YGaS2 in R-3m
functional: r²SCAN+rVV10
shear modulus μ: 30 GPa
modulus of elasticity: 75 GPa

Ni2Ge2Se3S in Fmm2, #42
functional: DFT (r2SCAN)
shear modulus μ: 12 GPa
modulus of elasticity: 35 GPa

Ag2Ta3S6 in P6_3/mmc, #194
functional: DFT (r2SCAN)
shear modulus μ: 35 GPa
modulus of elasticity: 93 GPa

In3As2 in P-3m1, #164
functional: r²SCAN+rVV10
shear modulus μ: 7 GPa
modulus of elasticity: 21 GPa

CdAl2GeAs4 in I-4, #82
functional: r²SCAN+rVV10
shear modulus μ: 37 GPa
modulus of elasticity: 96 GPa

BaHo2Te4 in Pnma, #62
functional: r²SCAN+rVV10
shear modulus μ: 24 GPa
modulus of elasticity: 61 GPa

ThUPt2 in Pmmn
functional: DFT (r2SCAN)
shear modulus μ: 28 GPa
modulus of elasticity: 77 GPa

K6LiAl3Ge2O12 in P1, #1
functional: DFT (r2SCAN)
shear modulus μ: 32 GPa
modulus of elasticity: 81 GPa

Mn2Rh4GaBi2 in Cmcm, #63
functional: DFT (r2SCAN)
shear modulus μ: 34 GPa
modulus of elasticity: 88 GPa

HfTa3Co2 in Fmm2, #42
functional: DFT (r2SCAN)
shear modulus μ: 62 GPa
modulus of elasticity: 168 GPa

Ag3SiO4 in P4/nmm
functional: DFT (r2SCAN)
shear modulus μ: 15 GPa
modulus of elasticity: 42 GPa

Ag5AlS4 in I-4, #82
functional: DFT (r2SCAN)
shear modulus μ: 18 GPa
modulus of elasticity: 50 GPa

MgScInSe4 in Imma, #74
functional: r²SCAN+rVV10
shear modulus μ: 21 GPa
modulus of elasticity: 57 GPa

ZnBe2N2 in P-3m1, #164
functional: DFT (r2SCAN)
shear modulus μ: 90 GPa
modulus of elasticity: 236 GPa

Rb2Zn3Sn2S8 in C222, #21
functional: DFT (r2SCAN)
shear modulus μ: 24 GPa
modulus of elasticity: 60 GPa

LaNb3O9 in Pnma
functional: DFT (r2SCAN)
shear modulus μ: 92 GPa
modulus of elasticity: 236 GPa

Ni9Al6Si10 in Imm2, #44
functional: DFT (r2SCAN)
shear modulus μ: 90 GPa
modulus of elasticity: 228 GPa

YScRu2 in Fm-3m, #225
functional: DFT (r2SCAN)
shear modulus μ: 53 GPa
modulus of elasticity: 141 GPa

Ni4TiO6 in Fddd, #70
functional: r²SCAN+U
shear modulus μ: 90 GPa
modulus of elasticity: 230 GPa

TaRu8Rh19 in P3m1
functional: DFT (r2SCAN)
shear modulus μ: 154 GPa
modulus of elasticity: 393 GPa

Na8Au2Te5Cl30 in P-1, #2
functional: r²SCAN+rVV10
shear modulus μ: 6 GPa
modulus of elasticity: 17 GPa

Hf2GaB2Bi in Imm2, #44
functional: DFT (PBEsol)
shear modulus μ: 76 GPa
modulus of elasticity: 189 GPa

Ti3ZnGa8 in P4/mmm, #123
functional: DFT (r2SCAN)
shear modulus μ: 44 GPa
modulus of elasticity: 117 GPa

Dy2Se2S in Immm, #71
functional: r²SCAN+rVV10
shear modulus μ: 29 GPa
modulus of elasticity: 74 GPa

KBa7Sr7Gd(O2)16 in P1, #1
functional: DFT (r2SCAN)
shear modulus μ: 32 GPa
modulus of elasticity: 85 GPa

HfNi10ZnAl8 in I4/m, #87
functional: DFT (r2SCAN)
shear modulus μ: 73 GPa
modulus of elasticity: 193 GPa

Mg3Ti4N2 in P6_3/mmc, #194
functional: DFT (r2SCAN)
shear modulus μ: 75 GPa
modulus of elasticity: 181 GPa

MgHfZrCN2 in P3m1
functional: DFT (r2SCAN)
shear modulus μ: 148 GPa
modulus of elasticity: 358 GPa

YB3O6 in Ibam, #72
functional: DFT (r2SCAN)
shear modulus μ: 65 GPa
modulus of elasticity: 171 GPa

Sc2O3 in R-3c, #167
functional: DFT (r2SCAN)
shear modulus μ: 89 GPa
modulus of elasticity: 231 GPa
experiment: Sc2O3 (Ia-3): shear modulus 90.5 GPa (on a polycrystal), Young's modulus 221 GPa

LaAc2GaN3 in P21
functional: DFT (r2SCAN)
shear modulus μ: 48 GPa
modulus of elasticity: 124 GPa

LiZn2AlS4 in Pmn21
functional: DFT (r2SCAN)
shear modulus μ: 30 GPa
modulus of elasticity: 76 GPa